Sc-Mg-Cu compound ScMgCu (space group P-62m), no spin by r²SCAN -> G-modulus 21 GPa, Young's modulus E 58 GPa
TaW₂B₄ (tantalum tungsten boride) (space group Immm) by GGA-PBE -> calculated E_gap 0.00 eV
MgGeO₂(OH)₂ (space group Pm) by r²SCAN -> mass per unit volume 4.30 g/cm^3, E_hull (compound itself excluded from the hull) 32 meV atom⁻¹, cohesive energy of the solid 4.54 eV per atom
Cs2TlF5 (space group Cmcm) by HSE -> calculated E_gap 5.09 eV
Cs2NaCmBr6 (space group Fm-3m) by r2SCAN+rVV10 (remark: the magnetic order is undecided) -> maximum magnetic moment on an individual atom 6.72 μB, magnetisation μ0M 0.23 T, magnetic energy difference ΔE = E_other − EFM (lowest-energy other order) 0.0 meV per magnetic atom
CuAlCl₄ (copper aluminum chloride) (space group I-4) by r2SCAN+rVV10 -> volume per atom 23.3 A^3/atom [experiment: CuAlCl4 (Pna21): volume 25.06 Å³/atom (293 K, diffraction)]
Rh2MnPb (space group Fm-3m) by r2SCAN+rVV10 -> net magnetization 1.26 μ_B/atom [experiment: saturation moment per atom 1.03 μB (saturation magnetisation)]
Cs4PbSn3 (space group Cc) by r²SCAN -> calculated E_gap 1.27 eV
MnFe₂O₄ (manganese iron oxide) (space group Imma) by r2SCAN+U -> volume per atom 11.1 A^3/atom [experiment: MnFe2O4 (Fd-3m): volume 10.96 Å³/atom (diffraction)]
Na₂CuBP₂ (space group Ibam) by r2SCAN+rVV10 -> net magnetization 0.00 μ_B/atom
TlTaS₃ (thallium tantalum sulfide) (space group Pnma) by r2SCAN+rVV10 -> mass per unit volume 6.96 g/cm^3, E_hull (compound itself excluded from the hull) -36 meV atom⁻¹, cohesive energy of the solid 4.94 eV per atom
Sc-Ni-In compound ScNiIn₂ (space group Cmcm) by r²SCAN -> bulk modulus B 98 GPa
antifluorite Rb2Te (space group Fm-3m) by GGA-PBE -> mass per unit volume 3.12 g/cm^3, cohesive energy of the solid 2.33 eV per atom [experiment: Rb2Te (phase not stated): density 3.62 g/cm³ (pycnometric)]
Sr₂CuO₂F₂ (space group I4/mmm) by HSE -> calculated direct band gap 3.24 eV, mass per unit volume 5.08 g/cm^3
La2Fe2S5 (space group Cmc21) by r²SCAN -> calculated E_gap 0.52 eV
ScTa₂C₃ (scandium tantalum carbide) (space group I4/mmm) by r²SCAN -> E_form -0.79 eV per atom